PBE run on monoclinic Ge3 N8 Si3 (C2), B_Si defect (site 2 of 2), 1 in 6 finished: calculated widest gap near the Fermi level = 2.638 eV, calculated gap between filled and empty levels = 0.000 eV
HSE06@PBE run on sillimanite (Al2SiO5) finished: calculated widest gap near the Fermi level = 7.087 eV, calculated gap between filled and empty levels = 7.087 eV [lab value: band gap = 9.1 eV (single crystal, XPS valence edge plus core-level electron energy loss onset)]
HSE06 run on trigonal Mg4 S1 Te3 (P3m1), Sb_Te defect (site 2 of 3), 1 in 12 (remark: doubtful: the cells may be in different spin or electronic states, so their differences needn't come from the stated change) finished: calculated widest gap near the Fermi level = 1.386 eV, net spin moment of the cell = 1 μB, largest spin moment on one atom = 0.321 μB
HSEsol run on trigonal Br1 Ge3 I5 (P3m1) finished: calculated widest gap near the Fermi level = 2.266 eV, calculated gap between filled and empty levels = 2.266 eV
PBEsol run on tetragonal Al1 Ba1 O6 Pb1 Ta1 (I-4m2), Cl_O defect, 1 in 18 finished: calculated widest gap near the Fermi level = 2.944 eV, calculated gap between filled and empty levels = 0.000 eV
r2SCAN+D3(BJ) run on tetragonal C2 Ge1 Si1 (P-4m2), neutral V_C defect (next to 4 Si), 32-atom cell finished: calculated widest gap near the Fermi level = 1.296 eV, calculated gap between filled and empty levels = 0.000 eV
optB88-vdW run on Mg3AsSb (Pmm2) finished: calculated widest gap near the Fermi level = 0.479 eV, calculated gap between filled and empty levels = 0.479 eV
r2SCAN run on rhombohedral Cd1 K4 P2 (R-3m), neutral V_K defect (9-fold site), 28-atom cell finished: calculated widest gap near the Fermi level = 1.104 eV, calculated gap between filled and empty levels = 0.000 eV
r2SCAN+rVV10 run on β-Si3N4, C_N defect (site 1 of 2), 1 in 24 finished: calculated widest gap near the Fermi level = 2.765 eV, calculated gap between filled and empty levels = 1.663 eV [lab value: undoped Si3N4 (amorphous): band gap = 5.0 eV (approximate value)]
PBEsol run on Ga1 P1, Te_P defect, 1 in 16 finished: calculated widest gap near the Fermi level = 1.207 eV, calculated gap between filled and empty levels = 0.000 eV [lab value: undoped Ga1 P1 (zinc blende, F-43m): band gap = 2.26 eV (indirect)]
PBE+D3(BJ) run on monoclinic Cd4 Se3 Te1 (Cm), Sb_Cd defect (site 1 of 4), 12.5% Sb finished: calculated widest gap near the Fermi level = 0.496 eV, calculated gap between filled and empty levels = 0.000 eV
PBE run on tetragonal O6 Sc1 Sr2 V1 (I4/m) finished: calculated widest gap near the Fermi level = 1.442 eV, calculated gap between filled and empty levels = 1.442 eV
HSE06+D3(BJ) run on tetragonal Al1 As2 B1 (P-4m2) finished: calculated widest gap near the Fermi level = 1.340 eV, calculated gap between filled and empty levels = 1.340 eV
HSE06@PBE run on triclinic La4 O9 Y2 (P-1), neutral V_O defect (site 5 of 5), 30-atom cell finished: calculated widest gap near the Fermi level = 3.688 eV, calculated gap between filled and empty levels = 1.502 eV
r2SCAN+rVV10 run on monoclinic Al3 As4 Ga2 Sb1 (Cm) finished: calculated widest gap near the Fermi level = 0.340 eV, calculated gap between filled and empty levels = 0.340 eV
HSE06 run on Pt4 S1 Se7, 2D form finished: calculated widest gap near the Fermi level = 2.050 eV, calculated gap between filled and empty levels = 2.050 eV